Simulation summary

FeNiLiO3 (space group R3m, rhombohedral); r²SCAN; calculated minimum direct energy gap 0.55 eV
Rb3CsO2 (space group R-3m, rhombohedral); HSE06; calculated minimum direct energy gap 1.97 eV; mass density 3.69 g/cm3; energy relative to the most stable decomposition products 12 meV/atom
CdMgO2 (space group R-3m, rhombohedral); r²SCANh; calculated minimum direct energy gap 3.37 eV; mass density 6.32 g/cm3; energy relative to the most stable decomposition products 61 meV/atom
Y6Se9S2 (space group Pm, monoclinic); HSE06; calculated minimum direct energy gap 1.42 eV
FeLiO2 (space group P4_12_12, tetragonal); r²SCAN+U; calculated minimum direct energy gap 3.56 eV
MnSb2O6 (space group P-31m, trigonal); HSE06; calculated minimum direct energy gap 2.84 eV [measured: MnSb2O6 (P321): band gap = 1.78 eV (nanostructure, photoacoustic spectroscopy)]
ZnRb2SiS4 (space group I-42m, tetragonal); HSE06; calculated minimum direct energy gap 4.71 eV
BeIF (space group P2_1/c, monoclinic); r²SCAN+rVV10; calculated minimum direct energy gap 5.46 eV
Mo2LuLiO8 (space group P2, monoclinic); r²SCANh; calculated minimum direct energy gap 4.01 eV; mass density 5.85 g/cm3 [measured: Mo2LuLiO8 (scheelite-type, I41/a): band gap = 3.58 eV]
SbS2ClF6 (space group P1, triclinic); rev-vdW-DF2; calculated minimum direct energy gap 3.12 eV
orthorhombic AlAgO2; HSE06; calculated minimum direct energy gap 2.64 eV
SnF2 (space group C2/c, monoclinic); HSE06+D3; calculated minimum direct energy gap 4.07 eV; mass density 4.98 g/cm3 [measured: SnF2 (monoclinic, C2/c): density = 4.85 g/cm³]
LiIrSe2 (space group P-3m1); HSE06; calculated minimum direct energy gap 1.80 eV
PtMn2Te3I2 (space group P6_3/mmc, hexagonal); r²SCAN+rVV10; calculated minimum direct energy gap 0.95 eV
MoO2F2 (space group Fmm2, orthorhombic); HSE06; calculated minimum direct energy gap 5.54 eV
Ni2FeO4H (space group Pm, monoclinic); r²SCAN+U; calculated minimum direct energy gap 1.64 eV
Tl3CsF4 (space group P6_3mc, hexagonal); HSE06; calculated minimum direct energy gap 4.11 eV
Au2Cs3I (space group Cmmm, orthorhombic); HSE06; calculated minimum direct energy gap 2.22 eV
Co4F11 (space group P1); r²SCAN+U; calculated minimum direct energy gap 0.68 eV
MnMgF4 (space group I4_1md, tetragonal); r²SCAN+U; calculated minimum direct energy gap 4.36 eV
Ge2SeS3 (space group Pc, monoclinic); HSE06; calculated minimum direct energy gap 3.35 eV
TiLiO2 (space group I4_1/a, tetragonal); r²SCAN+U; calculated minimum direct energy gap 0.84 eV
VFeO3 (space group R-3, rhombohedral); HSE06; calculated minimum direct energy gap 1.86 eV; mass density 5.11 g/cm3
CrB3O6 (space group Ibam, orthorhombic); PBE; calculated minimum direct energy gap 2.16 eV